Task: estimate the PET-OMAD-S+D3(BJ) (machine-learned potential) result for Li₂MgTiSe₄ [P2/m, #10] (cell parameters taken from Li₂MgZrSe₄) (remark: without LO-TO splitting).
Answer: top optical phonon 318 cm-1

Q: What does PBEsol give for Al₃B₃As₄Sb₂ [P3m1, #156] (+1.5% equibiaxial strain in (0001), other strain components zero)?
A: The lowest optical phonon at the zone centre (negative if imaginary) is 40.40 cm⁻¹.

Q: What does GW (G0W0@HSE06) give for TeSO₆ [R3̄, #148] (cell parameters taken from TeSeO₆)?
A: The theoretical smallest direct gap is 2.824 eV.

Task: estimate the HSE06 result for Ta₂V₃Re [R3̄m, #166].
Answer: theoretical band gap 0.00 eV

Task: estimate the r2SCAN result for Ti₅WIn₂ [I4/mmm, #139].
Answer: resistivity from phonons at 300 K (in the basal plane) 75.86 μΩ cm, resistivity from phonons at 300 K (along c) 153.4 μΩ cm, electron-phonon coupling constant λ 0.908 and electrons' mean free path at 300 K 1.571 nm

Q: What does PBEsol give for MgZnO₂ [P4/mmm, #123]?
A: The lowest optical phonon at the zone centre (negative if imaginary) is 185.3 cm⁻¹, the mean lattice thermal conductivity at 300 K is 17.67 W/(m K), the lattice thermal conductivity across the c axis at 300 K is 17.87 W/(m K), the lattice thermal conductivity along the c axis at 300 K is 17.27 W/(m K) and the mean lattice thermal conductivity at 300 K with a single isotope of each element is 18.11 W/(m K).

Task: estimate the HSE06 result for α-Sn [Fd3̄m, #227] (+0.8% uniaxial strain parallel to [001]).
Answer: theoretical band gap 0.00 eV
As measured, unstrained Sn (Fd-3m) has a band gap of 0 eV (at an unstated temperature).

Task: estimate the HSE06 result for AgCuBr₆ [P312, #149] (remark: without LO-TO splitting).
Answer: top optical phonon 189 cm-1

Q: What does r2SCAN give for wolframite-type MgMoO₄ (under 4 GPa pressure)?
A: The lowest optical phonon at the zone centre (negative if imaginary) is 121.1 cm⁻¹, the mean electronic relative permittivity is 4.539 and the long-wavelength refractive index (mean over directions) is 2.131.
Experiment gives MgMoO4 (C2/m) at ambient pressure a refractive index of 1.82 (powder, at 589 nm, least principal value, grain immersion in white light).

Task: estimate the PBEsol result for AlGaAsSb [R3m, #160].
Answer: volume 26.0 Å³/atom

Task: estimate the HSE06 result for α-TiPt.
Answer: energy of formation -1.05 eV/atom

Q: What does r2SCAN give for CdHg₃Zn₄Te₈ [P3m1, #156]?
A: The mean electron mass is 0.05 m_e.